With HSE06, we obtain for Cd₂BaP₂ [No. 164] a computed bandgap energy of 1.40 eV. When it is measured, the band gap is 1.46 eV (powder, photoluminescence).
With HSE06, we obtain for a sheet of MoS₂ (molybdenum disulfide) (ΔL/L_0 = +1.6% along the in-plane direction orthogonal to a shortest lattice vector, other dimensions clamped) a computed bandgap energy of 2.01 eV.
Calculations on cuprite (cuprous oxide) with HSEsol yield a computed bandgap energy of 2.08 eV. In the lab, Cu2O (Pn-3m) shows a band gap of 2.17 eV (cuprite).
Calculations on CoFe₂ [No. 155] (-2.25% (0001) biaxial strain) with LDA yield a computed bandgap energy of 0.00 eV.
With revPBE+D3(BJ), we obtain for InGaAs2 [P3m1] (on the lattice of InGaSb2) a computed bandgap energy of 0.00 eV. In the lab, unstrained Ga0.5In0.5As (alloy, F-43m) shows a band gap of 0.75 eV.
With PBE, we obtain for AlBN₂ [No. 156] ((0001) plane strained biaxially by -3%, remaining dimensions unchanged) a computed bandgap energy of 3.48 eV.
With HSE06, we obtain for beta-Y2Si2O7 [C2/m] (-0.5% uniaxial strain along [001]) a computed bandgap energy of 6.51 eV.
With WC, we obtain for rhombohedral barium titanate a computed bandgap energy of 2.57 eV. When BaTiO3 (perovskite) is measured, the band gap is 3.4 eV (thermal gap (electron-hole ionisation enthalpy), extrapolated to 0 K).
Calculations on SnPbSi14 [P-42m] with PBE0 yield a computed bandgap energy of 1.13 eV.
Calculations on Nb5N6 [P63/mcm] (-3% biaxial strain in the (0001) plane) with r2SCAN yield a computed bandgap energy of 0.00 eV.
With optB88-vdW, we obtain for ZrPb₂GeN₄ [No. 8] a computed bandgap energy of 1.70 eV.
With PBE, we obtain for FeCl₂ (ferrous chloride) [No. 12] (cell parameters taken from MnCl₂) a computed bandgap energy of 0.00 eV.
Calculations on cubic sodium sulfide (+1% (001) biaxial strain) with GLLB-SC yield a computed bandgap energy of 5.52 eV.
Calculations on ordered W₀.₅Mo₀.₅O₃ [No. 7] with HSE06@PBE yield a computed bandgap energy of 3.40 eV.
Calculations on a sheet of InTe (indium monotelluride) with LDA yield a computed bandgap energy of 1.22 eV.
Calculations on ordered In₀.₄Al₀.₆As [No. 160] (-4.5% (0001) biaxial strain) with PBEsol yield a computed bandgap energy of 0.49 eV.
Calculations on SnSi6Ge7 [C2] (+1% biaxial strain in the (100) plane) with HSE06@PBE yield a computed bandgap energy of 0.89 eV.
With r2SCAN, we obtain for Ta₂AlLaS₈ [No. 5] a computed bandgap energy of 1.02 eV.
Calculations on PbPdK₂O₄ [No. 119] (cell parameters taken from Ag₂PdPbO₄) with PBE yield a computed bandgap energy of 0.00 eV.
Calculations on NiZrHfP [No. 6] with TPSS yield a computed bandgap energy of 0.00 eV.
Calculations on MgCo₂O₄ (magnesium cobaltite) [No. 59] with HSE03 yield a computed bandgap energy of 3.42 eV.
With HSE06@PBE, we obtain for Ta₂LiNaS₆ [No. 146] a computed bandgap energy of 1.91 eV.
With PBEsol, we obtain for NbTa₂HfC₄ [No. 8] (-1.5% (001) biaxial strain) a computed bandgap energy of 0.00 eV.
Calculations on CaTiO₃ (calcium titanate) [No. 221] with HSE06 yield a computed bandgap energy of 3.32 eV. Experimentally, CaTiO3 (orthorhombic, Pnma) has a band gap of 3.6 eV.